Simulation summary

crystal & space group & functional & calculated band gap [eV] & measured \\
\hline
AuSc15O16(SeO3)8 & P1 & DFT-HSE06 & 3.82 & - \\
WCuCsTe4 & I-4, No. 82 & an optimally tuned hybrid with spin-orbit coupling & 1.16 & - \\
Cu2Cd5GaS8 & P-42m & DFT-r2SCAN & 0.00 & - \\
AlInO3 & P63mc, No. 186 & DFT-HSE06 & 3.98 & - \\
Sb2Te2S & R-3m, No. 166 & DFT-HSE06 & 0.50 & - \\
Bi2Te2S & P-3c1, No. 165 & DFT-HSE06 & 0.96 & Bi2Te2S (R-3m): band gap 0.22 eV (polycrystal, from the Seebeck coefficient against temperature) \\
AlMg2LiTeSe3 & Pmn21, No. 31 & r²SCAN+rVV10 & 3.30 & - \\
LuTlO2 & R-3m, No. 166 & DFT-HSE06 & 1.93 & - \\